First-principles data

Task: estimate the PET-OMat-S+D3(BJ) (machine-learned potential) result for GaSI [Pmn21].
Answer: average volume per atom 28.8 Å3/atom

Task: estimate the r2SCAN meta-GGA result for a neutral interstitial N atom in Ti3VTe8 [R-3m] (24-atom cell, from the pure elements) (remark: doubtful: it includes the strain energy of another functional's geometry).
Answer: formation energy 0.54 eV

Q: What does HSE06 hybrid DFT give for a RbGaPH(11-20) slab [P3m1] (7.9 Å film)?
A: The ionisation energy is 3.90 eV.

Task: estimate the TASK result for the (100) surface of FePtCu [Imm2] (6.7 Å film).
Answer: work function 4.22 eV

Q: What does sX-LDA give for a CsAcSSe(11-20) slab [R3m] (6.7 Å film)?
A: The ionisation energy is 4.31 eV.

Task: estimate the DFT (PBEsol) result for substitutional Si on the P site in FePS [P21/c] (12.5% Si).
Answer: calculated E_LUMO − E_HOMO 0.000 eV

Q: What does HISS give for a thin (010)-oriented layer of SiS2 (about 12 Å thick, with O for the outermost S)?
A: The calculated min. direct gap is 4.792 eV.

Task: estimate the SCAN+rVV10 result for a sheet of HfTiS4 [C2/m] (3 layers).
Answer: ionisation energy 6.38 eV

Task: estimate the r2SCAN meta-GGA result for MgCdZn2Te4 [Pm].
Answer: unit-cell parameter a 7.367 Å, b 4.452 Å and c-axis lattice parameter 7.683 Å

Task: estimate the r2SCAN meta-GGA result for substitutional Se on the P site (next to 3 Nb and 3 Ti) in TiNb3C2P2 [P3m1] (1 in 8).
Answer: DOS near E_F (about ±0.4 eV) 0.303 states/eV per atom

Task: estimate the TPSS result for Na substituting for Rh in CsCl-type RhIn [Pm-3m] (1 in 16).
Answer: DOS near E_F (about ±0.4 eV) 0.473 states/eV per atom

Task: estimate the DFT-LDA result for BaTaNO2 [Imma] (remark: doubtful: it includes the strain energy of another functional's geometry).
Answer: ΔE_f -2.73 eV atom⁻¹

Q: What does r2SCAN+D4+SOC give for substitutional S on the Te site in chalcopyrite AgInTe2 (1 in 16) (remark: doubtful: it includes the strain energy of another functional's geometry)?
A: The substitutional energy is -0.38 eV.

Q: What does r2SCAN meta-GGA give for hexagonal U3O8?
A: The calculated largest E_g near the Fermi energy is 1.332 eV and the calculated E_LUMO − E_HOMO is 0.000 eV.
In experiments on U3O8 (Amm2), the band gap is 1.89 eV (film, UV-vis spectroscopy).

Task: estimate the HSE06 hybrid DFT result for a bcc Cr(311) slab (11.5 Å film).
Answer: DOS near E_F (about ±0.2 eV) 0.430 states/eV per atom

Q: What does r2SCAN meta-GGA give for a neutral vacant vanadium site (site 3 of 6) in V6SiC3 [P21/m] (40-atom cell, from the pure elements)?
A: The formation energy is 2.28 eV.